First-principles data

Within rev-vdW-DF2, D022 tantalum trialuminide ([110] axis strained uniaxially by -2%) is found to have a calculated energy band gap of 0.0 eV. When unstrained TaAl3 (I4/mmm) is measured, the band gap is 0 eV (metallic, no gap).

Within DFT-PBE, Pb2RuSnO6 [P4/mmm] is found to have a lattice parameter along the a axis of 4.025 Å, a length of lattice vector c of 8.254 Å, a mass density of 9.069 g cm⁻³ and a mean NN distance of 2.179 Å.

Within MACE-MPA-0 (machine-learned potential), WVO4 [P-421m] (remark: doubtful: it relaxed to a cell whose proportions differ from the given one's by over 8%; without LO-TO splitting) is found to have a highest optical phonon frequency at Γ of 710 cm⁻¹.

Within WC, Li<sub>4</sub>AsH [I4<sub>1</sub>/a, No. 88] is found to have a bulk elastic modulus of 29 GPa.

Within PET-MAD-S 1.6 (machine-learned potential), Ga<sub>2</sub>Al<sub>4</sub>NAs<sub>5</sub> [P3m1, No. 156] is found to have a volume of 21 Å³ per atom.

SnGeCO [P3m1, No. 156] was studied in SevenNet-0 (machine-learned potential), where its E<sub>f</sub> equals 0.1 eV/atom.

Within MACE-MPA-0 (machine-learned potential), CaTaFe<sub>4</sub> [F-43m, No. 216] is found to have an arithmetic mean of the Voigt and Reuss shear moduli of 45.97 GPa, a Hill-averaged Young's modulus of 124.5 GPa, an elastic stiffness c11 of 188.3 GPa, an elastic stiffness c12 of 120.3 GPa and an elastic stiffness c44 of 56.26 GPa.

Within PBE+D3(BJ), SiTiN<sub>2</sub>F<sub>2</sub> [Cmmm, No. 65] (constrained to the SiGeN<sub>2</sub>F<sub>2</sub> lattice) is found to have a calculated energy band gap of 0.0 eV.

Within DFT-PBE, Pb<sub>5</sub>Hf<sub>4</sub>ZrO<sub>15</sub> [Cmm2, No. 35] (-1% (001) biaxial strain) is found to have a lattice parameter along the a axis of 5.825 Å, a b lattice parameter of 29.12 Å, a length of lattice vector c of 4.293 Å, a mass density of 9.491 g cm⁻³, a mean NN distance of 2.144 Å and a shortest Zr–X distance (X in the first shell) of 1.979 Å.

14H-silicon carbide (+1.5% (10-10) biaxial strain) was studied in DFT-PBE, where its average electron effective mass equals 0.46 m₀. Experimentally, unstrained SiC (α, wurtzite, P63mc) has an electron mass of 0.6 m_e.

Within DFT-PBE, AlIn<sub>3</sub>As<sub>4</sub> [P-43m, No. 215] is found to have a volume of 28 Å³ per atom.

cubic SrNbO<sub>3</sub> (-0.75% (110) biaxial strain) was studied in SevenNet-l3i5 (machine-learned potential), where its volume equals 14 Å³ per atom. When unstrained SrNbO3 (Pnma) is measured, the volume is 13.07 Å³/atom (diffraction).

Ba<sub>4</sub>SrV<sub>5</sub>O<sub>14</sub> [P-3m1, No. 164] was studied in PBE+U, where its lattice parameter along the a axis equals 5.868 Å and its length of lattice vector c equals 12.01 Å.

ScAlN<sub>2</sub> [Cm, No. 8] ([001] axis strained uniaxially by -3%) was studied in DFT (r2SCAN), where its directional harmonic mean hole mass ⟨1/m<sub>h</sub>*⟩⁻¹ equals 0.784 m₀, its E(ε) − E(0) equals 1.918 meV/atom and its uniaxial tensile stress (negative in compression) equals -1.395 GPa.

Ta2W3CN4 [P-6m2] was studied in DFT-PBEsol, where its E<sub>f</sub> equals -0.6 eV/atom.

strontium titanate [Amm2, No. 38] ([100] axis strained uniaxially by -0.8%) was studied in DFT (LDA) (remark: doubtful: the cell may not be fully relaxed), where its average high-frequency dielectric constant equals 6.162. When unstrained SrTiO3 (Pm-3m) is measured, the electronic permittivity is 6.1 (from refractive index squared).

Within DFT (LDA), ScB<sub>3</sub>N<sub>4</sub> [Imm2, No. 44] (external pressure of 3 GPa) is found to have an average electron effective mass of 0.60 m₀.

Li<sub>2</sub>NbBiO<sub>6</sub> [R-3, No. 148] (-3% biaxial (11-20) strain at constant perpendicular cell length) was studied in DFT-PBEsol, where its calculated minimum direct band gap equals 2.048 eV.

Within AM05, HfZrTiN<sub>3</sub> [P3m1, No. 156] (remark: doubtful: it includes the strain energy of another functional's geometry) is found to have an E<sub>f</sub> of -2.0 eV/atom.

Within SCC-DFTB (tight binding), R8 Si [R-3] (-1% biaxial strain in the (0001) plane) is found to have a volume of 18 Å³ per atom. Experiment gives unstrained Si (Fd-3m) a volume of 20.02 Å³/atom (298 K, diffraction).

Ti<sub>2</sub>Mo<sub>3</sub>Ni [Cm, No. 8] was studied in MACE-MPA-0 (machine-learned potential), where its volume equals 15 Å³ per atom.

Li<sub>3</sub>AlAs<sub>2</sub>Mo<sub>2</sub>O<sub>14</sub> [P-1, No. 2] (under uniaxial strain of +2.4% in the [001] direction, other dimensions fixed) was studied in r2SCAN+rVV10, where its calculated minimum direct band gap equals 3.153 eV.

A sheet of ZrSe2 was studied in HSEsol, where its calculated energy band gap equals 1.0 eV.

Within DFT-PBEsol, PbGeTi<sub>2</sub>O<sub>6</sub> [P4/mmm, No. 123] (constrained to the PbGeHf<sub>2</sub>O<sub>6</sub> lattice) (remark: doubtful) is found to have an average electron effective mass of 0.73 m₀.